Calculated properties

## Zr3NbGa2C2 (P3m1)
revTPSS results
calculated E_g: 0.00 eV

## Cd2Zn2STe3 (Amm2)
Stillinger-Weber (force field) results
Hill shear modulus: 23.81 GPa
Young's modulus E in the Hill approximation: 62.73 GPa
Poisson's ratio (Hill): 0.317
isotropic aggregate V_P: 3.991 km/s
aggregate shear-wave velocity V_S: 2.065 km/s
Debye temperature from elastic constants: 224.9 K

## BAl6P6As (R3m)
HSE06 results
calculated E_g^dir: 1.380 eV

## D022 NbAl3, under biaxial strain of -1.6% in the (110) plane
SCAN+rVV10 results
mean density of states in a window of roughly ±0.2 eV centred on E_F: 0.139 states/eV per atom
E(ε) − E(0): 9.073 meV per atom
average in-plane normal stress (+ tensile, − compressive): -5.877 GPa

## Rb2CaThTe4 (P2/m)
optB88-vdW results
hole effective mass (harmonic mean over directions): 0.550 m_0

## NaCuMgSnSe4 (I-4)
vdW-DF-C09 results
ΔE_f: -0.64 eV/atom

## La2Sr2S3OCl2 (Pm)
r²SCAN results
calculated E_g: 3.37 eV

## MgSc3Cu2 (P4/mmm)
r²SCAN results
mean density of states in a window of roughly ±0.2 eV centred on E_F: 0.623 states/eV per atom
Drude ħω_p (rms average over x, y and z): 4.175 eV
ħω_p,ab: 4.440 eV
unscreened plasma frequency along c: 3.587 eV
⟨ρλ⟩ (orientational average): 13.45 10⁻¹⁶ Ω m²
product of resistivity and electron mean free path in the ab plane: 12.43 10⁻¹⁶ Ω m²

## AlHfTaO6 (P4_2nm)
PBEsol results
bulk modulus K: 224 GPa

## AlCo3Ge2 (P6/mmm)
PBEsol results
ΔE_f: -0.34 eV/atom

## Y2SiGeO7 (P2_1/m)
r²SCAN results
density: 4.456 g cm⁻³
average distance from each atom to its closest neighbor: 1.769 Å
lattice parameter a: 5.167 Å
b: 8.061 Å
c: 7.437 Å
cell angle beta (conventional cell): 110.0 °

## Sc2Te (I4/mmm), under biaxial strain of +1.5% in the (001) plane
HSE06 results
remark: without LO-TO splitting
maximum zone-center phonon frequency (no LO-TO splitting): 290 cm⁻¹

## CuHg2InSe4 (I-4), under biaxial strain of -0.5% in the (001) plane
PBEsol results
mean atomic volume: 26.3 A^3/atom

## LiSbSe2 (R-3m)
SCAN0 results
calculated E_g^dir: 1.722 eV

## Na2YBiSe4 (P2/m)
r2SCAN+D3(BJ)-ATM results
mean atomic volume: 25.8 A^3/atom

## MnAu2 (Immm)
r²SCAN results
ΔE_f: -0.31 eV/atom

## Sc3SbBi2 (P-3m1)
PBEsol results
mean atomic volume: 25.6 A^3/atom

## Zr6PtSb2 (P-62m)
PBEsol results
mean density of states in a window of roughly ±0.2 eV centred on E_F: 0.687 states/eV per atom

## Pb4S3Se (Pmmn)
PBEsol results
remark: doubtful
average high-frequency dielectric constant: 10.90
isotropically averaged refractive index n(λ → ∞): 3.302

## Zr2CSb (P63/mmc)
PBEsol results
mean atomic volume: 17.5 A^3/atom

## WMoS4 (R3m)
GW (G0W0@HSE06) results
calculated E_g: 1.68 eV
experiment: Mo0.5W0.5S2 (R3m): band gap = 2.2 eV (nanostructure, 1 layer, 295 K, scanning tunnelling spectroscopy)

## LaY5Al4 (P4/mmm)
PET-OMat-S (machine-learned potential) results
elastic stiffness c44: 48.28 GPa
Poisson's ratio (Hill): 0.262
isotropic aggregate V_P: 4.394 km/s
aggregate shear-wave velocity V_S: 2.495 km/s
Debye temperature from elastic constants: 279.4 K

## AlB4N3P2 (R3m)
PBEsol results
mean atomic volume: 9.1 A^3/atom

## MgGaInSe2Te2 (C2)
PET-MAD-S 1.6 (machine-learned potential) results
bulk modulus K: 31 GPa

## CuHg2GaSe3S (Cm)
r²SCAN results
average bond length from Se to its 4 closest atoms: 2.553 Å

## Zr3AgZn2 (P4/mmm)
rev-vdW-DF2 results
mean density of states in a window of roughly ±0.2 eV centred on E_F: 0.658 states/eV per atom

## TiNbVW (F-43m), at p = 4.5 GPa
r²SCAN results
mean atomic volume: 15.5 A^3/atom

## MoGeSi (C2/c)
PET-OMat-S (machine-learned potential) results
bulk modulus K: 168 GPa

## InGa4As5 (R3m)
PET-OMat-S (machine-learned potential) results
bulk modulus K: 56 GPa

## Ni6Ga4AlSi (I4/mmm)
MACE-MPA-0 (machine-learned potential) results
remark: without LO-TO splitting
maximum zone-center phonon frequency (no LO-TO splitting): 336 cm⁻¹

## YCo2Ni2Sn (Cmmm)
r²SCAN results
mean density of states in a window of roughly ±0.4 eV centred on E_F: 0.775 states/eV per atom
spin polarization near the Fermi level: -32.41 %
highest Γ-point phonon frequency of the simulation cell: 302.2 cm⁻¹
largest on-site spin moment: 1.818 μB
mixing energy relative to YNi4Sn and YCo4Sn in the Cmmm structure: 60.30 meV per atom

## Ge3Pb11 (R3m)
r²SCAN results
mean density of states in a window of roughly ±0.4 eV centred on E_F: 0.268 states/eV per atom